| formula | space group | case | experimental value | functional | remark | result |
|---|---|---|---|---|---|---|
| Al1 Cu2 Ga1 O4 | #164 | external pressure of 4 GPa | - | HSEsol | - | theoretical Eg^dir 3.814 eV |
| zinc telluride | - | applied [110]–[001] shear of +1.5% | unstrained ZnTe (F-43m): band gap = 2.26 eV | GW (G0W0@PBEsol) | - | theoretical Eg^dir 2.091 eV |
| Cl1 I2 Rb3 | #164 | fixed Cs3ClI2 cell | - | PBEsol+D3 | - | theoretical Eg^dir 3.606 eV |
| AgAl3As2Te2 | P-4m2 | - | - | DD-RSH-CAM | - | theoretical Eg^dir 1.874 eV |
| Cl1 O2 Rb1 | #63 | biaxial ε∥ = -1%, (001) plane | - | MVS | - | theoretical Eg^dir 3.581 eV |
| monoclinic copper germanium sulfide | #9 | biaxial ε∥ = +1%, (010) plane | unstrained Cu2GeS3 (Cc): band gap = 1.59 eV (exciton photoluminescence) | HSE | - | theoretical Eg^dir 1.287 eV; E(ε) − E(0) 1.651 meV atom⁻¹; mean biaxial stress (tension positive) 1.406 GPa |
| Ca3 F2 Sn1 | #63 | +1.6% biaxial (001) strain at constant perpendicular cell length | - | HSE | - | theoretical Eg^dir 1.500 eV |
| Pb2ZnI6 | P-31m | - | - | HSE06+D3 | - | theoretical Eg^dir 3.161 eV |
| Br4 Cs1 In2 Na1 | #10 | - | - | r2SCAN+SOC | - | theoretical Eg^dir 2.289 eV |
| In2GaPAs2 | I-4m2 | - | - | GGA-PBEsol | doubtful: the gap is so narrow that the bands may be crossed or inverted | theoretical Eg^dir 0.049 eV |
| Ba4 Bi1 Br1 S1 Te1 | #119 | - | - | r2SCAN0 | - | theoretical Eg^dir 1.966 eV |
| FrRb2I2Br | Cm | - | - | GGA-PBEsol | - | theoretical Eg^dir 3.642 eV |
| Cd1 Hg2 Mg1 Te4 | #6 | - | - | DD-r2SCANH+SOC | - | theoretical Eg^dir 1.008 eV |
| Al7 As3 P3 Sb1 | #160 | fixed Ga7P3As3Sb cell | - | HSE | - | theoretical Eg^dir 1.502 eV |
| PtSeO4 | I-4 | - | - | GGA-PBEsol | doubtful: two programs disagree under PBEsol | theoretical Eg^dir 1.055 eV |
| MgSe | R3m | +0.8% uniaxial strain along [1-100] | unstrained MgSe (zincblende, F-43m): band gap = 4.0 eV | GGA-PBEsol | - | theoretical Eg^dir 2.496 eV |
| gallium vanadate | #227 | - | - | GW (G0W0@r2SCAN) | - | theoretical Eg^dir 5.288 eV |
| Cs1 O3 Rb1 Sn2 | #5 | - | - | r2SCANh | - | theoretical Eg^dir 2.276 eV |
| In1 N6 Sc2 Y3 | #12 | - | - | OFR2 | - | theoretical Eg^dir 0.834 eV |
| MgSn2S2Se | I4/mmm | - | - | HSE | - | theoretical Eg^dir 1.118 eV; 50th-percentile optical transition energy 3.693 eV |
| Ca2 S3 Sr1 | #164 | - | - | mBJ | - | theoretical Eg^dir 4.085 eV |
| Al2 In1 N1 P2 | #119 | - | - | LDA | - | theoretical Eg^dir 0.204 eV |
| Ba1 O10 Si2 Sr5 | #42 | - | - | evGW@r2SCAN | - | theoretical Eg^dir 6.129 eV |
| Ga1 In1 N4 Sc2 | #10 | - | - | HSE | - | theoretical Eg^dir 3.069 eV |